{"compound": "MgAgSb", "space_group": "#120", "method": "r²SCAN", "net magnetization [Bohr magnetons per atom]": 0.00}
{"compound": "TlF", "space_group": "#129", "method": "r²SCAN+rVV10", "total (electronic + ionic) dielectric constant": 26.1}
{"compound": "ZrGeTe3Se", "space_group": "Cmc21", "method": "HSE", "calculated band-gap energy [eV]": 0.93}
{"compound": "Li2Si2O5", "space_group": "Ccc2", "method": "r²SCAN", "mass density [g/cm³]": 2.45, "energy above the convex hull of competing phases [meV atom⁻¹]": -2, "atomisation energy per atom [eV per atom]": 5.80, "observed": "density 2.454 g/cm³ (orthorhombic)"}
{"compound": "Cs2PdCl6", "space_group": "#225", "method": "HSE", "calculated minimum direct energy gap [eV]": 2.50}
{"compound": "PdNb2Te6", "space_group": "C2/m", "method": "r²SCAN+rVV10", "mass density [g/cm³]": 7.15, "energy above the convex hull of competing phases [meV atom⁻¹]": 7, "atomisation energy per atom [eV per atom]": 4.14, "electronic DOS g(EF) [per eV per atom]": 0.25}
{"compound": "KNaAl2Se4", "space_group": "I422", "method": "r²SCAN, of the electrons alone, at long wavelengths", "birefringence magnitude": 0.190, "n": 2.183}
{"compound": "K2NaP", "space_group": "#63", "method": "HSE", "calculated band-gap energy [eV]": 0.83}
{"compound": "Pt2GeTe2", "space_group": "#60", "method": "a learned potential, which relaxed it where DFT didn't", "MLIP equilibrium volume V0 [Å³ per atom]": 21.35, "MLIP formation energy of the MLIP-relaxed structure [eV per atom]": -0.333, "MLIP hull distance at the MLIP-optimized geometry [meV atom⁻¹]": 115}
{"compound": "Li2Be2Se3", "space_group": "#166", "method": "HSE06+D3", "calculated band-gap energy [eV]": 1.09}
{"compound": "YBiO2Br2", "space_group": "#51", "method": "HSE", "calculated minimum direct energy gap [eV]": 4.83}
{"compound": "Ba3Sc2H2O5", "space_group": "#139", "method": "r²SCAN+rVV10", "maximum Brillouin figure of merit n⁷p²/(ρv) [10⁻⁹ m² s/kg]": 101, "dn_avg/dP [10⁻³ per GPa]": 6.33, "largest stress-optical coefficient [per TPa]": 2.48, "maximum acousto-optic figure of merit M2 for longitudinal waves [10⁻¹⁵ s³/kg]": 3.44}
{"compound": "TeO2", "space_group": "#19", "method": "r²SCAN+rVV10", "calculated minimum direct energy gap [eV]": 3.53, "observed": "TeO2 (alpha-TeO2 (paratellurite), P41212): smallest direct gap 3.79 eV (powder, diffuse reflectance spectroscopy)"}
{"compound": "CaBe2N2", "space_group": "I4/mmm", "method": "a learned potential, which relaxed it where DFT didn't", "MLIP equilibrium volume V0 [Å³ per atom]": 8.86, "MLIP formation energy of the MLIP-relaxed structure [eV per atom]": -1.217, "MLIP hull distance at the MLIP-optimized geometry [meV atom⁻¹]": 18}
{"compound": "Ti2WMoS10", "space_group": "Pmn21", "method": "rev-vdW-DF2", "net magnetization [Bohr magnetons per atom]": 0.00}
{"compound": "defect chalcopyrite CdGa2S4", "space_group": "I-4", "method": "a calculation of effective masses (r²SCAN on HSE06's structure, without spin-orbit coupling)", "hole effective mass in the lightest direction [m0]": 1.25, "hole effective mass in the heaviest direction [m0]": 1.41, "VB1–VB2 splitting at the VBM [eV]": 0.04, "smallest vertical gap to the next band up among states near the conduction band edge [eV]": 1.21, "minimum energy spacing between the highest and second-highest valence bands near the band edge [eV]": 0.00, "observed": "hole mass 0.59 m_e (single crystal, 10 K, analysis of measured exciton spectra)"}